crystal; symmetry; theory; calculated band gap [eV]; experiment
hexagonal Ta2Hf3Si3C; P63/mcm, #193; r2SCAN; 0.00; -
hexagonal GaIr2Pa; P63/mmc, #194; PBEsol; 0.00; -
tetragonal BeCu2GeSe4; I-42m, #121; HSE06 with spin-orbit coupling; 0.63; -
monoclinic Sn5Pt5Zr2Th3; C2, #5; HSE06; 1.11; -
trigonal potassium hexafluoroprotactinate(V); P-31c, #163; r2SCAN; 5.12; -
monoclinic lanthanum chloromolybdate; Pc, #7; HSE06; 4.14; -
hexagonal Co3BaO6; P63/m, #176; r2SCAN; 0.05; -
tetragonal copper niobium selenide; I-42m, #121; HSE06; 1.54; Cu3NbSe4 (P-43m): band gap = 2.14 eV (powder, optical absorption)
rhombohedral Ta2AsTe2; R3m, #160; r2SCAN; 0.00; -
monoclinic CuLaSe2; P21/c, #14; HSEsol; 1.71; -
tetragonal BePtMn3; I4mm, #107; r2SCAN; 0.00; -
tetragonal BiYO2Cl2; P4mm, #99; HSE06; 3.91; -
TlSbTeSe; P21/m; HSE06; 0.65; -
monoclinic Ag2K2F9; Cm, #8; r2SCAN; 0.96; -
tetragonal FeLaSi; P4/nmm, #129; r2SCAN; 0.00; -
trigonal In2CdRbP3; P3m1, #156; HSE06; 1.07; -